Computed values

antifluorite SnMg₂ ((001) in-plane biaxial strain of +3%) was studied in r²SCAN, where its volume per atom equals 26.9 Å³ per atom. When unstrained SnMg2 (Fm-3m) is measured, the volume is 25.80 Å³/atom (diffraction).
LiBaF3 (space group Pm-3m) (at 6 GPa) was studied in PBEsol, where its volume per atom equals 11.6 Å³ per atom.
Within PET-OMat-S (machine-learned potential), ordered W₀.₅Mo₀.₅Ge₂ (space group P4/mmm) is found to have a volume per atom of 15.4 Å³ per atom.
Within revPBE, delta′-NbN is found to have a volume per atom of 10.9 Å³ per atom. Experiment gives it a volume of 10.55 Å³/atom (diffraction).
Within LDA, WSi (space group P-6m2) is found to have a volume per atom of 14.4 Å³ per atom.
Within PBEsol, MgHg2Te3 (space group P3m1) is found to have a volume per atom of 34.2 Å³ per atom.
Within PBE, NbGa2 (space group P6/mmm) is found to have a volume per atom of 16.3 Å³ per atom.
CaF2-type Al₂Pt ((110) in-plane biaxial strain of +3%) was studied in PET-OMAD-S (machine-learned potential), where its volume per atom equals 17.4 Å³ per atom. As measured, unstrained Al2Pt (Fm-3m) has a volume of 17.20 Å³/atom (diffraction).
Within PBE, hcp Cd (+1.6% uniaxial deformation along [0001]) is found to have a volume per atom of 23.2 Å³ per atom. In the lab, unstrained Cd (P63/mmc) shows a volume of 21.59 Å³/atom (diffraction).
HfSiC₂ (space group P-4m2) was studied in PBE, where its volume per atom equals 13.1 Å³ per atom.
AlBAs₂ (space group P-4m2) was studied in PBEsol, where its volume per atom equals 18.0 Å³ per atom.
InCuAu₂ (space group P3m1) was studied in r²SCAN, where its volume per atom equals 17.5 Å³ per atom.
Within LDA, CdSnSe₂ (space group R-3m) is found to have a volume per atom of 23.5 Å³ per atom.
GaIn₂P₂As (space group I-4m2) was studied in GFN1-xTB (tight binding), where its volume per atom equals 25.2 Å³ per atom.
Within LDA, TaSiC2 (space group P-4m2) is found to have a volume per atom of 11.9 Å³ per atom.
ScZr₂B₆ (space group R-3m) was studied in LDA, where its volume per atom equals 9.8 Å³ per atom.